La3ZnO (Imma), (110) surface; r²SCAN; surface energy 0.93 J/m2
Ca7PbSn4Se16 (C2/m); HSEsol; formation energy -1.29 eV/atom
hexagonal YMO (#185); r²SCAN (remark: the magnetic order is undecided); largest atomic moment 3.17 μB; magnetisation 0.25 T; lead of parallel spins over the best other order -39 meV per magnetic atom; vs experiment: ordered moment = 3.5 μB (hexagonal YMnO3 type, for Mn, neutron diffraction); YMnO3 (hexagonal, P63cm): saturation moment per atom = 0.04 μB (in a saturating field, average per Mn over oxygen-deficient strained film on Al2O3 with coexisting ferromagnetic and antiferromagnetic regions, SQUID magnetometry)
orthorhombic In2MgCu2S5 (#20); r²SCAN; shear modulus 25 GPa; Young's modulus 68 GPa
Ca2Ni4Ge3P (P4mm); r²SCAN; volume 15.8 Å³/atom
orthorhombic Ni2Mg3Si2 (#57); r²SCAN; net magnetic moment 0.00 μB/atom
orthorhombic TaTiN (#31); r²SCAN; mean surface energy of the equilibrium shape 2.667 J/m²; share of the equilibrium shape on its main form of face 37 %; flatness of the equilibrium shape 1.03; elongation of the equilibrium shape 1.09; sphericity of the equilibrium shape 0.94; formation energy of a 5 nm particle -0.997 eV per atom
hexagonal InHf2N (#194), (10-10) surface plane; r²SCAN; work function 3.70 eV
tetragonal GaFe8 (#139), (301) surface plane; r²SCAN; work function 4.78 eV
cubic TiMg6O8 (#225); r2SCAN+U; theoretical band gap 4.29 eV
AgCuHgSiSe4 (I-4); HSE; net magnetic moment 0.00 μB/atom
cubic Bi7Ni8CoY8 (#216); r²SCAN; net magnetic moment 0.00 μB/atom
orthorhombic Cd2PdY (#63); r²SCAN; volume 21.5 Å³/atom
monoclinic Bi7Lu8TeO32 (#5); HSE; formation energy -1.99 eV/atom
YBiSe3 (R3m); r2SCAN with spin-orbit coupling; spin splitting at the conduction edge in r2SCAN 271 meV; linear coefficient of the conduction edge's spin splitting in r2SCAN 2.74 eV Å; share of Rashba's pattern in the conduction edge's spins in r2SCAN 100 %; share of the conduction edge's spins on one axis in r2SCAN 50 %; overall share of the conduction edge's spins on one axis in r2SCAN 50 %; valley splitting of the valence edge in r2SCAN 0.000 meV
monoclinic LiVP4O12·6H2O (#15); r2SCAN+rVV10; barrier to sliding 66.61 meV/Å²; barrier to sliding, at the harder gap if there are two 66.61 meV/Å²
trigonal MoTa2O6 (#162); r2SCAN+U; largest atomic moment 1.86 μB; magnetisation 0.00 T; lead of parallel spins over the best other order -33 meV per magnetic atom
tetragonal BiOS (#139); vdW-DF3-opt2; formation energy -0.92 eV/atom
orthorhombic Ni5NaAs3 (#63); r²SCAN; volume 14.4 Å³/atom
tetragonal Ga5CoZr (#123); r2SCAN+rVV10; theoretical band gap 0.00 eV
tetragonal GaFeMgO4 (#91); HSE; theoretical least direct gap 3.39 eV
trigonal Er3As2Te (#164), (10-12) surface plane; r2SCAN+rVV10; surface energy 0.88 J/m2
tetragonal ordered CdTe0.2S0.8 (#82), carriers: holes; HSE06 with spin-orbit coupling where it matters, at 300 K; density-of-states mass of the holes in HSE06 0.95 mₑ
tetragonal Sn4Be8MoSi3P16 (#82); HSEsol; formation energy -0.29 eV/atom
tetragonal V8ScY7O32 (#82); r2SCANh; formation energy -3.26 eV/atom
CdBeSe2 (Pna21); r2SCAN+U, scaled to measurement; energy of Mn²⁺'s emission from r2SCAN+U 2.24 eV
half-Heusler PtHoSb; r²SCAN; formation energy -1.38 eV/atom
hexagonal Ga2Rh3La (#191); r²SCAN; shear modulus 76 GPa; Young's modulus 196 GPa
triclinic W15Sc16PdN48 (#1); r²SCAN; formation energy -1.03 eV/atom
double perovskite ZnSr2TeO6 (#87); HSE; theoretical least direct gap 3.51 eV; vs experiment: ZnSr2TeO6 (C2/m): band gap = 4.14 eV (powder, 298 K, diffuse reflectance)
tetragonal Pd7MnP2 (#139), (001) surface plane; r²SCAN; surface energy 1.17 J/m2
orthorhombic Ti2PbCaO6 (#38); r²SCAN; formation energy -2.98 eV/atom